DFT results

Experimentally, HfB2 (P6/mmm) at ambient pressure has a volume of 9.90 Å³/atom (diffraction). When hexagonal hafnium diboride (at a pressure of 16 GPa) is calculated with PET-OMAD-S (machine-learned potential), the volume per atom is 9.1 Å³ per atom.
We ran PET-OMat-S (machine-learned potential) on ordered In0.5Al0.5BN2 (space group Pm) and found that its volume per atom is 10.5 Å³ per atom.
When Cu3FeNi2O6 (space group C2/m) is calculated with PBE+U, the volume per atom is 11.4 Å³ per atom.
When ordered Ta1.5Nb0.5TiC3 (space group C2) (at a pressure of 20 GPa) is calculated with PBE, the volume per atom is 10.3 Å³ per atom.
When unstrained CuGaSe2 (I-42d) is measured, the volume is 21.76 Å³/atom (293 K, diffraction). When chalcopyrite CuGaSe2 (space group I-42d) (-0.5% uniaxial strain along [110]) is calculated with revPBE+D3(BJ), the volume per atom is 21.5 Å³ per atom.
We ran PBE+D3(BJ) on ordered MoReS2.5Se1.5 (space group Cm) (+2.4% biaxial strain parallel to (100)) and found that its volume per atom is 18.5 Å³ per atom.
We ran MACE-MPA-0 (machine-learned potential) on wolframite-type gallium tantalate and found that its volume per atom is 11.0 Å³ per atom.
As measured, unstrained PVO4 (Cmcm) has a volume of 10.65 Å³/atom (diffraction). When PVO4 (space group Cmmm) (+2.4% biaxial strain in the (001) plane) is calculated with PET-OMat-S (machine-learned potential), the volume per atom is 9.5 Å³ per atom.
When Ni6TlAlN2 (space group P4/mmm) (+0.75% biaxial strain in the (001) plane) is calculated with PBEsol, the volume per atom is 11.0 Å³ per atom.
When Li2Na2OSe (space group R3m) is calculated with SevenNet-0 (machine-learned potential), the volume per atom is 17.2 Å³ per atom.
When Al4F3N3 (space group C2) (+2% biaxial strain parallel to (001)) is calculated with PET-OMAD-S+D3(BJ) (machine-learned potential), the volume per atom is 9.8 Å³ per atom.
When Hg2STe (space group P-4m2) (-1% biaxial strain in the (001) plane) is calculated with Stillinger-Weber (force field), the volume per atom is 28.9 Å³ per atom.
We ran PBE on C4HfNbTa2 (space group Cmmm) (+1.5% axial strain in the [100] direction) and found that its volume per atom is 11.6 Å³ per atom.
We ran CHGNet 0.3.0 (machine-learned potential) on ordered Ta0.125Nb0.875N (space group Pmm2) and found that its volume per atom is 10.8 Å³ per atom.
We ran PET-MAD-S 1.6+D3(BJ) (machine-learned potential) on Hg2MgZnS4 (space group P3m1) (P3m1 order with 10% unlike pairs) and found that its volume per atom is 23.1 Å³ per atom.
As measured, Bi2Te2S (R-3m) has a volume of 32.29 Å³/atom (diffraction). We ran PBE+D3(BJ) on Bi2Te2S (space group R3m) and found that its volume per atom is 30.6 Å³ per atom.
When Mn2O4Pd (space group Pbam) is calculated with PBE+U, the volume per atom is 11.2 Å³ per atom.
We ran PBE on Al8Au2ErFe2 (space group Cmcm) and found that its volume per atom is 16.1 Å³ per atom.
When ordered Ba0.5Sr0.5TiO3 (space group Amm2) is calculated with MACE-MPA-0 (machine-learned potential), the volume per atom is 12.9 Å³ per atom.
When ordered ZrGe0.5Si0.5O4 (space group I-4) (+3% biaxial strain parallel to (110)) is calculated with rigid-ion Morse (force field), the volume per atom is 10.7 Å³ per atom.
When C2GePb3 (space group P3m1) (at a pressure of 3 GPa) is calculated with LDA, the volume per atom is 19.8 Å³ per atom.
When ordered MnSe0.5Te0.5 (space group P3m1) is calculated with PBEsol (remark: not the ground state), the volume per atom is 27.4 Å³ per atom.
As measured, unstrained Co2B (I4/mcm) has a volume of 8.85 Å³/atom (diffraction). When dicobalt boride (Co2B) (space group I4/mcm) (-1.5% biaxial strain parallel to (001)) is calculated with PET-OMat-S (machine-learned potential), the volume per atom is 8.5 Å³ per atom.
When CoNi2Si6 (space group P-3m1) (+2.4% axial strain in the [0001] direction) is calculated with GFN1-xTB (tight binding), the volume per atom is 14.6 Å³ per atom.